How well do first-principles methods describe YCoGa5 (P4/mmm)?

Lattice constant a
- calculated, PBEsol: 4.158 Å
- calculated, PBE: 4.229 Å
- calculated, r²SCAN: 4.184 Å
- expt.: 4.218 Å (HoCoGa5 type)

Band gap
- calculated, LDA: 0.00 eV
- calculated, LDA (VWN): 0.00 eV
- calculated, r²SCAN: 0.00 eV
- calculated, HISS: 0.00 eV
- calculated, vdW-DF-cx: 0.00 eV
- calculated, PBEsol+SOC: 0.00 eV
- calculated, PBEsol: 0.00 eV
- calculated, MS2: 0.00 eV
- calculated, WC: 0.00 eV
- calculated, BEEF-vdW: 0.00 eV
- calculated, PBE: 0.00 eV
- calculated, HSE06: 0.00 eV
- calculated, mBEEF: 0.00 eV
- calculated, BLYP: 0.00 eV
- expt.: 0 eV (a metal, no gap)

Lattice constant c
- calculated, PBEsol: 6.729 Å
- calculated, PBE: 6.835 Å
- calculated, r²SCAN: 6.76 Å
- expt.: 6.805 Å (HoCoGa5 type)
- expt.: 6.793 Å (HoCoGa5-type tetragonal, single crystal, 296 K, single-crystal X-ray diffraction)

Debye temperature
- calculated, r²SCAN: 382 K
- expt.: 407 K (HoCoGa5-type tetragonal, calorimetric, low-temperature heat capacity)